Calculated properties

With PBEsol+D3(BJ), we obtain for Bi4AsTe3SeBr in Cm a cell volume per atom of 30.2 Å3/atom. With LDA, we obtain for LiCuZr4Sb6 in No. 121 a cell volume per atom of 21.5 Å3/atom. With PBE, we obtain for shandite Ni3Sn2S2 a cell volume per atom of 17.2 Å3/atom. When it is measured, the volume is 16.19 Å³/atom (diffraction). Calculations on hexagonal close-packed Zr with ADP (force field) yield a cell volume per atom of 23.1 Å3/atom. When it is measured, the volume is 23.28 Å³/atom (diffraction). Calculations on Sc5AlN6 in No. 10 with PET-OMat-S+D3(BJ) (machine-learned potential) yield a cell volume per atom of 10.8 Å3/atom. With PBEsol, we obtain for ordered Si0.5Ge0.5O2 in No. 4 a cell volume per atom of 15.6 Å3/atom. With PBE, we obtain for Ti3HfCN3 in No. 160 a cell volume per atom of 10.3 Å3/atom. With RPBE, we obtain for In2GaAsSb2 in No. 44 a cell volume per atom of 33.5 Å3/atom. Calculations on HfPtSi in Pnma with PET-OMat-S (machine-learned potential) yield a cell volume per atom of 16.2 Å3/atom. Experiment gives HfPtSi (Pnma) a volume of 15.91 Å³/atom (diffraction). Calculations on ordered Ga0.25Al0.75N in No. 166 with PBE yield a cell volume per atom of 8.8 Å3/atom. Calculations on Y2C2IBr in No. 8 with PBE+D3(BJ) yield a cell volume per atom of 22.5 Å3/atom. Calculations on Sc2GeHfO7 in No. 8 with MACE-MPA-0 (machine-learned potential) yield a cell volume per atom of 13.9 Å3/atom. With PET-OMat-S (machine-learned potential), we obtain for CeRu2Si2 in I4/mmm a cell volume per atom of 17.1 Å3/atom. Experiment gives it a volume of 17.15 Å³/atom (diffraction). Calculations on ordered Sb2Se1.5Te1.5 in No. 6 with PBE+D3(BJ) yield a cell volume per atom of 29.5 Å3/atom. With PBE+D3(BJ), we obtain for BaSrH3NO6 in No. 174 a cell volume per atom of 12.3 Å3/atom. Calculations on ordered Rb0.5K0.5Ba3 in No. 187 with r2SCAN yield a cell volume per atom of 70.9 Å3/atom. With MACE-MPA-0+D3(BJ) (machine-learned potential), we obtain for ZrSnS4 in No. 10 a cell volume per atom of 22.4 Å3/atom. Calculations on WSSe in No. 160 with PBE+D3(BJ) yield a cell volume per atom of 18.5 Å3/atom. Calculations on rutile TiO2 with PBE yield a cell volume per atom of 10.7 Å3/atom. Experimentally, it has a volume of 10.41 Å³/atom (diffraction). With PBEsol, we obtain for Co2Pd in No. 71 a cell volume per atom of 11.9 Å3/atom. Calculations on ZnInGaTe4 in No. 82 with LDA yield a cell volume per atom of 29.8 Å3/atom. Calculations on YRh2Ge2 in No. 139 with PBEsol yield a cell volume per atom of 17.1 Å3/atom. In the lab, it shows a volume of 17.18 Å³/atom (diffraction). Calculations on Mg2CdZnO4 in No. 99 with PBE yield a cell volume per atom of 11.0 Å3/atom. With r2SCAN, we obtain for Hf2Ti2NbC2N3 in Imm2 a cell volume per atom of 10.9 Å3/atom. With MACE-MPA-0 (machine-learned potential), we obtain for ordered Sn1.5Si5.5C in No. 8 a cell volume per atom of 19.7 Å3/atom. With MACE-MPA-0 (machine-learned potential), we obtain for AlIn3Sb4 in P-43m a cell volume per atom of 34.4 Å3/atom. With PET-OMat-S (machine-learned potential), we obtain for TiGeSi in No. 43 a cell volume per atom of 15.2 Å3/atom. With MACE-MPA-0 (machine-learned potential), we obtain for TiVO4 in No. 65 a cell volume per atom of 10.6 Å3/atom. With r2SCAN+rVV10, we obtain for Mg2SiGeAs4 in No. 82 a cell volume per atom of 23.8 Å3/atom. Calculations on ordered Ge0.5Sn0.5C in No. 160 with PET-OMat-S (machine-learned potential) yield a cell volume per atom of 14.8 Å3/atom. Calculations on body-centered cubic Au with PET-OMAD-S (machine-learned potential) yield a cell volume per atom of 17.0 Å3/atom. In experiments on Au (Fm-3m), the volume is 16.96 Å³/atom (diffraction). Calculations on ScHO2 in No. 36 with PET-OMat-S+D3(BJ) (machine-learned potential) yield a cell volume per atom of 10.5 Å3/atom.